First-principles data

According to DFT-r2SCAN, Pb4Cu3MnO12 (R3) has a net moment of 0.0 μB per atom.
At the DFT-HSE06 level, NaGa4 (I4/mmm) shows a volume of 20 Å³ per atom. When it is measured, the volume is 20.17 Å³/atom (diffraction).
At the DFT-r2SCAN level, Ba3Ir7Zn4In4 (Cmmm) shows a volume of 20 Å³ per atom.
According to r2SCAN+U, Y2NiFeO6 (P21/c) (remark: the magnetic order is undecided) has a largest atomic moment of 3.72 μB, a magnetisation of 0.64 T, a size of the spin polarisation at Fermi level of 100 % and a lead of parallel spins over the best other order of 3 meV per magnetic atom.
At the r2SCAN+U level, Ca3Co3Fe2O12 (I41/acd) shows an energy of formation of -1.9 eV per atom.
At the r2SCAN+U level, Li3Ni2TaO6 (Fddd) shows a net moment of 0.0 μB per atom.
At the DFT-HSE06 level, Ra2AcBiO6 (C2/m) shows a calculated least direct gap of 3.78 eV.
According to DFT-r2SCAN, La5Mg (P-62m) has a density of 5.72 g/cm³, a cohesive energy of 3.57 eV/atom and a states at Fermi level of 1.47 per eV per atom.
According to DFT-r2SCAN, RbLaEuF6 (P3) (remark: the magnetic order is undecided) has a net moment of 0.8 μB per atom.
At the DFT-r2SCAN level, Ta3Co8Si3 (Fm-3m) shows a density of 10.77 g/cm³, an energy above competing phases of 53 meV/atom, a cohesive energy of 5.79 eV/atom and a states at Fermi level of 0.23 per eV per atom.
At the r2SCAN+rVV10 level, Cs2Mn4SnAs2 (I4/mmm) shows a volume of 26 Å³ per atom.
At the DFT-r2SCAN level, CaLu2O4 (Pnma) shows a volume of 13 Å³ per atom. Experimentally, it has a volume of 13.29 Å³/atom (diffraction).
At the DFT-PBE level, trigonal Se (P3221) shows an energy of formation of 0.0 eV per atom. As measured, Se (amorphous, vitreous) has a formation enthalpy of 0.0518 eV/atom (298 K).
At the r2SCAN+U level, Ag3Ni2F7 (C2/m) shows an energy of formation of -1.7 eV per atom.
At the DFT-r2SCAN level, hexagonal uranous-uranic oxide shows a net moment of 0.0 μB per atom.
At the r2SCAN+rVV10 level, ZnHfN2 (P63mc) shows a net moment of 0.0 μB per atom.